PET-OMat-S (machine-learned potential) predicts that HfZrO4 (space group Pmmn) (-0.8% uniaxial strain along [001]) has an E_strain of 0.579 meV per atom and a tension-positive uniaxial stress of -2.090 GPa.

PBEsol gives Pb2FeNbO6 (space group Fm-3m) (no spin) a mean atomic volume of 11.8 Å^3/atom.

PBE+D3(BJ) predicts that AlB3N4 (space group Imm2) (pressure: 1 GPa) has a d_max from Al to its first coordination shell of 1.698 angstrom and a relative volume change of -2.958 %.

PBEsol+D3(BJ) gives Cd6S3Se2Te (space group Cm) a theoretical bandgap energy of 0.37 eV.

PET-OMat-S (machine-learned potential) predicts that B6La (space group Pm-3m) (+3% [110]/[001] shear strain) has a wavenumber of the lowest-lying optical phonon at the Brillouin zone centre (negative if imaginary) of 162.3 cm-1.

LAK predicts that CrN2Nb (space group R-3m) has a net spin moment of 0.45 μB/atom.

r2SCAN predicts that As3Ba4 (space group I-43d) has a crystal density of 5.174 g cm⁻³, a ⟨dNN⟩ of 3.316 angstrom, a length of lattice vector a of 9.979 angstrom and an average nearest-neighbor distance at the 8-coordinate As site of 3.459 angstrom.

PET-OMat-S (machine-learned potential) predicts that GeSiTi (space group P2) (pressure: 12 GPa) has a mean atomic volume of 13.9 Å^3/atom.

SevenNet-0 (machine-learned potential) gives Ge2N4Si (space group Cc) ((010) biaxial strain, ε = -1.5%) an E_strain of 6.295 meV per atom and an average in-plane stress (σxx + σyy)/2 (tensile > 0) of -6.304 GPa.

PW91 gives a free-standing 2D crystal of SSe3W2 (ε_biax = +0.5% in plane) (remark: doubtful) an ionisation energy of 5.32 eV.

HSE03 predicts that InGaAlAs3 (space group P3m1) has a theoretical bandgap energy of 0.83 eV.

PBE0 gives CO6Ti2 (space group C222) a theoretical lowest direct bandgap of 5.482 eV.

PBE predicts that CaMoO6Sn (space group P312) has a theoretical lowest direct bandgap of 2.136 eV.

PBEsol predicts that Cu2La2SnZn (space group Pc) has a crystal density of 7.421 g cm⁻³, a ⟨dNN⟩ of 2.632 angstrom, a length of lattice vector a of 6.210 angstrom, a b lattice parameter of 6.448 angstrom, a cell length c of 7.926 angstrom and a conventional-cell β of 123.9 degrees.

rev-vdW-DF2 gives Bi10Cu4Sn (space group R3m) (remark: doubtful: the cell's symmetry or starting geometry may have kept it from a lower structure) a DOS within ~0.4 eV of EF of 0.306 states/eV per atom.

LDA (VWN) predicts that PtS4Sn (space group P2/m) has a harmonic average of the effective mass of holes over crystal directions of 0.450 mₑ.

r2SCAN gives InAlO3 (space group R3m) a ΔHf of -2.58 eV per atom.

B3LYP gives CsCl-type AuCs (space group Pm-3m) (under uniaxial strain of -2% in the [110] direction) a theoretical lowest direct bandgap of 2.591 eV.

PBE gives AlGa3N8Y4 (space group P-4) (remark: doubtful) a harmonic average of the effective mass of holes over crystal directions of 1.659 mₑ.

LDA gives S8TaW3 (space group Cm) ((100) biaxial strain, ε = +2%) (remark: doubtful) a DOS within ~0.4 eV of EF of 0.208 states/eV per atom.

SevenNet-0 (machine-learned potential) gives CdGeMg (space group I-4m2) (remark: doubtful: it relaxed to a cell whose proportions differ from the given one's by over 8%) a wavenumber of the lowest-lying optical phonon at the Brillouin zone centre (negative if imaginary) of 53.47 cm-1.

vdW-DF predicts that AlGaSb2 (space group P3m1) ((11-20) biaxial strain, ε = +2%) has an E_strain of 6.925 meV per atom and an average in-plane stress (σxx + σyy)/2 (tensile > 0) of 1.696 GPa.

PBEsol gives CoFe4Ni5 (space group P4/mmm) a net spin moment of 1.47 μB/atom.

PBEsol predicts that C8Hf4W3Zr (space group Cm) has a ΔHf of -0.62 eV per atom.

optB86b-vdW gives ZrZn (space group Pm-3m) (remark: without LO-TO splitting) an ω_max(Γ) of 177 cm-1.

PET-OMAD-S (machine-learned potential) gives ILaS4Sc2 (space group P4/mmm) a mean atomic volume of 30.0 Å^3/atom.

MACE-MPA-0+D3(BJ) (machine-learned potential) gives LaLuO3 (space group C2/m) a ΔHf of -3.72 eV per atom.

r2SCAN gives KBiTi2O6 (space group P4/mmm) (on the lattice of KBiHf2O6) a CBM effective mass of 0.87 mₑ.

PBEsol predicts that Fe (space group Fm-3m) ((001) biaxial strain, ε = -0.8%) (remark: doubtful) has a mean atomic volume of 9.8 Å^3/atom. Measurements on unstrained Fe (Im-3m) find a volume of 11.70 Å³/atom (8 K, diffraction).

PBE+D3(BJ) gives AlB5P6 (space group Amm2) a mean atomic volume of 16.3 Å^3/atom.

vdW-DF-C09 gives Cl3Ti (space group P-31m) (keeping the ZrCl3 lattice) a total DOS at the Fermi energy of 0.682 states/eV per atom, a degree of spin polarisation around EF of 100 % and a largest local spin magnetic moment μ_spin of 0.923 Bohr magnetons.

r²SCAN+D3(BJ) gives SSe5Sn2Ti (space group P3m1) (under uniaxial strain of -1.5% in the [11-20] direction) a length of lattice vector a of 3.711 angstrom, a cell length c of 18.40 angstrom, a crystal density of 5.441 g cm⁻³, a d_max from Se to its first coordination shell of 2.687 angstrom and an average transverse strain of 0.377 %.